First-principles data

Within PET-OMat-S (machine-learned potential), tetragonal HgTe2Zn in P-4m2 (-3% biaxial strain in the (110) plane) is found to have a lowest optical phonon frequency at Γ (imaginary shown as negative) of 28.79 cm⁻¹.
orthorhombic Mo3S8W in Pmm2 was studied in GFN1-xTB (tight binding) (remark: doubtful: it relaxed to a cell whose proportions differ from the given one's by over 8%), where its lowest optical phonon frequency at Γ (imaginary shown as negative) equals 21.80 cm⁻¹.
orthorhombic Hg2Te3Zn in Imm2 (+1.5% biaxial strain in the (010) plane, other dimensions held) was studied in Stillinger-Weber (force field), where its lowest optical phonon frequency at Γ (imaginary shown as negative) equals 47.74 cm⁻¹.
tetragonal CN4V5 in I4/m was studied in GFN1-xTB (tight binding), where its lowest optical phonon frequency at Γ (imaginary shown as negative) equals 101.7 cm⁻¹.
Within MACE-MPA-0 (machine-learned potential), TlCu3HfSe4 in P-43m is found to have a lowest optical phonon frequency at Γ (imaginary shown as negative) of 37.76 cm⁻¹.
Within DFT (PBEsol), orthorhombic Al2Ti in Cmmm is found to have a lowest optical phonon frequency at Γ (imaginary shown as negative) of 221.0 cm⁻¹.
Within LDA+U, ZnO in F-43m (-1% biaxial strain in the (111) plane) is found to have a lowest optical phonon frequency at Γ (imaginary shown as negative) of 432.9 cm⁻¹.
Within DFT (PBEsol), ZrO2 in P42/nmc is found to have a lowest optical phonon frequency at Γ (imaginary shown as negative) of 118.0 cm⁻¹.
orthorhombic S3TeW2 in Pmc21 (-3.6% uniaxial strain along [100]) was studied in PBE+D3(BJ), where its lowest optical phonon frequency at Γ (imaginary shown as negative) equals 28.14 cm⁻¹, its mean clamped-ion dielectric constant equals 13.14 and its polarization-averaged long-wavelength refractive index equals 3.625.
NbP in P-6m2 (+1.5% biaxial strain in the (0001) plane, other dimensions held) was studied in DFT (PBEsol), where its lowest optical phonon frequency at Γ (imaginary shown as negative) equals 325.3 cm⁻¹.
Within MACE-MPA-0 (machine-learned potential), monoclinic Co3IrRu2Ta2 in C2/m is found to have a lowest optical phonon frequency at Γ (imaginary shown as negative) of 44.31 cm⁻¹.
tetragonal AlInSb2 in P-4m2 (-2.25% biaxial strain in the (001) plane) was studied in DFT (PBE) (remark: doubtful), where its lowest optical phonon frequency at Γ (imaginary shown as negative) equals 43.76 cm⁻¹.
Within DFT (PBEsol), tetragonal O6Sr2TiZr in I4/m is found to have a lowest optical phonon frequency at Γ (imaginary shown as negative) of -31.64 cm⁻¹.
tetragonal AlNaSi in P4/nmm (+2.25% biaxial strain in the (001) plane, other dimensions held) was studied in DFT-LDA, where its lowest optical phonon frequency at Γ (imaginary shown as negative) equals 113.6 cm⁻¹.
Within SevenNet-0 (machine-learned potential), monoclinic Hg3Ni4Si3 in Pm (remark: doubtful: it relaxed to a cell whose proportions differ from the given one's by over 8%) is found to have a lowest optical phonon frequency at Γ (imaginary shown as negative) of 36.86 cm⁻¹.
trigonal AlGaP2 in P3m1 was studied in DFT (PBE), where its lowest optical phonon frequency at Γ (imaginary shown as negative) equals 90.06 cm⁻¹, its mean clamped-ion dielectric constant equals 9.303 and its polarization-averaged long-wavelength refractive index equals 3.050.
Within DFT (PBE), B2 AlFe (-0.8% biaxial strain in the (001) plane) is found to have a lowest optical phonon frequency at Γ (imaginary shown as negative) of 349.8 cm⁻¹.
Within DFT (PBE), Hf2GeO6 in Immm is found to have a lowest optical phonon frequency at Γ (imaginary shown as negative) of -286.5 cm⁻¹.
Within PET-OMat-S (machine-learned potential), orthorhombic CoPt2Si6 in Immm is found to have a lowest optical phonon frequency at Γ (imaginary shown as negative) of 84.66 cm⁻¹.
Ca2ZrTiO6 in Pmm2 was studied in DFT (PBE), where its lowest optical phonon frequency at Γ (imaginary shown as negative) equals 74.12 cm⁻¹.
cubic CaO3Ti in Pm-3m (on the lattice of SrTiO3) was studied in DFT (PBEsol), where its lowest optical phonon frequency at Γ (imaginary shown as negative) equals -163.0 cm⁻¹, its mean clamped-ion dielectric constant equals 6.413, its polarization-averaged long-wavelength refractive index equals 2.532 and its n_e − n_o equals 0.000. As measured, unstrained CaO3Ti (Pnma) has an electronic permittivity of 6 (300 K). As measured, unstrained CaO3Ti (perovskite, Pnma) has a refractive index of 2.38 (at 589 nm, single value). As measured, unstrained CaO3Ti (perovskite, orthorhombic, Pnma) has a size of the birefringence of 0.002 (single crystal, at 589 nm).
tetragonal Ga2GeTe4 in I-4m2 was studied in DFT (PBE), where its lowest optical phonon frequency at Γ (imaginary shown as negative) equals -49.00 cm⁻¹.
trigonal AlGaN2 in P3m1 was studied in DFT (PBE), where its lowest optical phonon frequency at Γ (imaginary shown as negative) equals 182.7 cm⁻¹, its mean clamped-ion dielectric constant equals 5.159, its polarization-averaged long-wavelength refractive index equals 2.271 and its n_e − n_o equals 0.037. In the lab, Al0.5Ga0.5N (alloy, P63mc) shows an electronic permittivity of 4.4 (film, in the basal plane, infrared ellipsometry).
Within RPBE, a free-standing 2D crystal of BiSbSe3 is found to have a lowest optical phonon frequency at Γ (imaginary shown as negative) of 41.75 cm⁻¹.